Computed values

rubidium hexafluoroarsenate (RbAsF₆) in R3̄, No. 148 by r2SCAN meta-GGA → theoretical band gap 6.65 eV
BiTaS₂ in R3̄m, No. 166 by SCAN → theoretical band gap 0.00 eV
In5BN6 in Cm by HSE06 hybrid DFT → theoretical band gap 0.73 eV
Nb2SSe2Te in P3m1, P3m1 order with 19% unlike pairs by r2SCAN+D3(BJ) → theoretical band gap 0.00 eV
InNbO4 in Cmmm, +2% biaxial strain in the (001) plane by HSE06@PBE → theoretical band gap 3.89 eV
Ga2MoO6 in P42/mnm by HSE06 hybrid DFT → theoretical band gap 1.96 eV
In₂GaAs₃ in P3m1, No. 156 by HSE06 hybrid DFT → theoretical band gap 0.43 eV
Mg₂CdZn₃O₆ in Pmmm, No. 47, (001) biaxial strain, ε = +0.8% by GGA-PBEsol → theoretical band gap 0.79 eV
cubic indium arsenide in F4̄3m, No. 216, (001) biaxial strain, ε = -1.6% by PBE0 → theoretical band gap 0.49 eV [experiment: unstrained InAs (zinc blende, F-43m): band gap = 0.36 eV]
BiSbSeTe₂ in Pm, No. 6, shear strain of +1.5% between the [010] and [100] directions by HSE06@PBE (remark: doubtful: the gap is so narrow that the bands may be crossed or inverted) → theoretical band gap 0.14 eV
In₇PAs₆ in R3, No. 146, (112̄0) biaxial strain, ε = +1.5% by HSE06 hybrid DFT → theoretical band gap 0.38 eV
ε-Ag₃Sn, (010) biaxial strain, ε = +4.5% by GGA-PBEsol → theoretical band gap 0.00 eV [experiment: unstrained Ag3Sn (Pmmn): band gap = 0 eV (a metal, no gap)]
SrPbTi2O6 in I-42m by revPBE → theoretical band gap 1.93 eV [experiment: Pb0.5Sr0.5TiO3 (alloy): optical gap = 3.55 eV (film)]
2H-tin disulfide in P3̄m1, No. 164, (0001) biaxial strain, ε = -2.4% by GW (G0W0@PBE) → theoretical band gap 2.18 eV [experiment: unstrained SnS2 (P-3m1): optical gap = 2.29 eV (300 K, piezoreflectance)]
Cd₂SnZnO₄ in Pmm2, No. 25, uniaxial strain ε = -0.5% along [001] by DFT-LDA → theoretical band gap 0.87 eV
Sc₅InN₆ in C2/m, No. 12, (001) biaxial strain, ε = -0.5% by DFT-LDA → theoretical band gap 0.56 eV
RuIn₂ in Fddd, No. 70 by SCAN → theoretical band gap 0.00 eV
ZnAl2 in I4/mmm, at 4 GPa by r2SCAN meta-GGA → theoretical band gap 0.00 eV
KEuHfWO₆ in F4̄3m, No. 216, pressure: 6 GPa by GGA-PBEsol → theoretical band gap 0.00 eV
BCT-zinc oxide, +2% uniaxial deformation along [001], cell otherwise fixed by HSE06@PBE → theoretical band gap 2.47 eV [experiment: unstrained ZnO (phase not stated): band gap = 3.37 eV (direct, bulk, approximate)]
ordered Sn₀.₅Ge₀.₅O₂ in Cmmm, No. 65 by HSE06@PBE → theoretical band gap 2.37 eV
InGaS₃ in C2/m, No. 12 by HSE06@PBE → theoretical band gap 1.19 eV [experiment: InGaS3 (P61): band gap = 2.73 eV (imaging spectroscopic ellipsometry)]
PtNi₃GeSi₃ in Pm, No. 6 by GGA-PBE → theoretical band gap 0.00 eV
W2Mo2GeSi7 in P4mm by WC → theoretical band gap 0.00 eV